DFT results

formula  space group  case  measured  method  remark  result
TaNbC2  P4/mmm  +1.5% biaxial strain in the (110) plane  -  PBEsol  -  lattice constant a 3.158 Å; lattice constant c 4.509 Å; density 11.00 g/cm³; mean distance to the nearest neighbour 2.211 Å; shortest distance from C to its first shell of neighbours 2.211 Å; longest distance from C to its first shell of neighbours 2.255 Å
AlBr3  R-3, #148  -  AlBr3 (P21/c): density 3.2 g/cm³ (given as relative density)  rev-vdW-DF2  -  density 4.104 g/cm³; mean distance to the nearest neighbour 2.515 Å; lattice constant a 6.347 Å; lattice constant c 18.56 Å; mean distance from the Al site to its 6 nearest neighbours 2.516 Å
YScAl2O6  P-3m1, #164  (10-10) biaxial strain, ε = -1.2%  -  mBJ  -  computed smallest direct gap 5.766 eV
RuCoCuAl3  Amm2  +2.4% uniaxial strain along [100]  -  CHGNet 0.3.0 (machine-learned potential)  -  energy relative to the unstrained cell 1.937 meV/atom; uniaxial stress, positive in tension 1.942 GPa
YScAuGa  P-43m, #215  (001) biaxial strain, ε = +0.8%  -  PET-OMAD-S (machine-learned potential)  -  volume 21 Å³ per atom
WSiC2  P3m1, #156  ordered P3m1 structure with 38% unlike-atom pairs  -  SevenNet-l3i5 (machine-learned potential)  -  formation energy 0.2 eV per atom
Ti8CN3  C222, #21  (001) biaxial strain, ε = +3%  -  PET-MAD-S 1.6 (machine-learned potential)  -  energy relative to the unstrained cell 21.26 meV/atom; mean in-plane stress, positive in tension 8.623 GPa
Zn2SeTe  P3m1, #156  [1-100]–[0001] shear strain: +4.5%  unstrained ZnSe0.5Te0.5 (alloy, F-43m): band gap 2.12 eV  GLLB-SC  -  computed smallest direct gap 1.090 eV
Fe4Nb4Si7  I4/mmm, #139  -  -  PBE  -  volume 13 Å³ per atom
TiMo2CrB4  Amm2, #38  (100) biaxial strain, ε = -1%  -  PBE  -  volume 10 Å³ per atom
SnPb3Se4  Cmmm, #65  (001) biaxial strain, ε = +0.75%  -  CHGNet 0.3.0 (machine-learned potential)  -  energy relative to the unstrained cell 0.244 meV/atom; mean in-plane stress, positive in tension 0.188 GPa
Ge3Si  P3m1  +4.5% shear strain between [0001] and [11-20]  -  Tersoff (force field)  -  energy relative to the unstrained cell 7.209 meV/atom; shear stress 2.321 GPa
Sr2NbTiO6  P4/mmm, #123  -  -  PET-OMAD-S (machine-learned potential)  -  volume 12 Å³ per atom
Hg3S2Se  P3m1, #156  -  -  LDA  doubtful  volume 26 Å³ per atom
SiAs2O7  P63/m  on the lattice of SiP2O7  -  HSE06@PBE  -  computed band gap 5.5 eV
CdMgSTe  R3m, #160  (10-10) biaxial strain, ε = +1%  -  PBE  -  computed band gap 0.7 eV
Ga3AlN4  Pm  at 4 GPa  -  LDA  -  electron effective mass 0.24 electron masses
Au2In3Sn  R-3m, #166  ordered R-3m structure with 50% unlike-atom pairs  -  PBEsol  -  formation energy -0.2 eV per atom
GeSnO4  P21/c, #14  -  -  PET-MAD-S 1.6 (machine-learned potential)  -  volume 11 Å³ per atom
Si3C2Sn  I-4m2  at 20 GPa  -  PBE  -  lattice constant a 2.927 Å; lattice constant c 18.63 Å; density 4.724 g/cm³; mean distance to the nearest neighbour 2.000 Å; shortest distance from Si to its first shell of neighbours 1.823 Å; longest distance from Si to its first shell of neighbours 1.829 Å
InGaN2  R3m, #160  +0.5% [0001] uniaxial strain  In0.5Ga0.5N (alloy, wurtzite, P63mc): band gap 1.75 eV (film, 295 K, optical absorption)  HSE06@PBE  -  computed smallest direct gap 1.158 eV
FeYAsS  P4/nmm  spins alternating (100) planes  -  PW91  -  magnetic moment 0.0 μB per atom
KO3Cl phase II  -  -  KO3Cl (P21/m): band gap 8.0 eV (reflection and photoemission yield spectra)  LDA  -  computed band gap 4.5 eV
ZrNbCSi  R3m, #160  -  -  vdW-DF-cx  doubtful: it includes the strain energy of another functional's geometry  formation energy -0.7 eV per atom
VSn4S9Se  P3m1  -  -  PBE+D3(BJ)  -  formation energy -0.6 eV per atom
HfGe3O8  Immm, #71  -  -  PBE  -  formation energy -2.0 eV per atom
CrTiN2  P4/mmm, #123  ε = +3.6% along [001], all other strain components zero  -  r2SCAN  -  density of states within about 0.2 eV of the Fermi level 0.331 states/eV per atom; mean Fermi velocity 5.685 10⁵ m/s; spin polarisation near the Fermi level -11.84 %; largest spin moment on one atom 2.787 μB; energy relative to the unstrained cell 19.35 meV/atom; uniaxial stress, positive in tension 17.05 GPa
CdHgZn2Te4  I-4  -  -  PBE+D3(BJ)  -  electron effective mass 0.05 electron masses
V2Al  P42/mnm, #136  -3.6% (001) biaxial strain, out-of-plane dimension fixed  -  PBE  -  density of states within about 0.4 eV of the Fermi level 0.915 states/eV per atom; energy relative to the unstrained cell 46.27 meV/atom; mean in-plane stress, positive in tension -16.02 GPa
Sc2O2Te  I4/mmm, #139  keeping the Sc2O2Se lattice  -  PBE  -  mean distance to the nearest neighbour 2.287 Å; mean distance from the Te site to its 22 nearest neighbours 3.388 Å
MnFeNi2  Pmmm, #47  (001) biaxial strain, ε = -1%  -  PBEsol  -  volume 11 Å³ per atom
GeSb2S4  I-4m2, #119  -  -  BLYP  -  computed band gap 0.0 eV